Calculations on triclinic AlScSe5Zr (P-1) with r2SCAN+rVV10 yield a mean atomic volume of 24.8 Å³ per atom.

With DFT-PBEsol, we obtain for MgZrV2Ge2 (I4mm) a mean atomic volume of 16.5 Å³ per atom.

Calculations on orthorhombic ferrosoferric oxide (Fe3O4) (Pmma) with r2SCANh yield a mean atomic volume of 10.7 Å³ per atom. As measured, Fe3O4 (Fd-3m) has a volume of 10.56 Å³/atom (diffraction).

Calculations on orthorhombic BCrMnO4 (Pnma) with r2SCAN+U yield a mean atomic volume of 9.7 Å³ per atom.

Calculations on cubic vacancy-ordered double perovskite rubidium hexaiodotellurate with r2SCAN+rVV10 yield a mean atomic volume of 43.1 Å³ per atom.

With DFT-r2SCAN, we obtain for triclinic GaPt3Ru3 (P-1) a mean atomic volume of 14.3 Å³ per atom.

Calculations on rhombohedral Ge3SnTe4 (R3m) with r2SCAN+rVV10 yield a mean atomic volume of 28.8 Å³ per atom.

With DFT-r2SCAN, we obtain for hexagonal Ca2Gd2O5 (P63/mmc) a mean atomic volume of 16.7 Å³ per atom.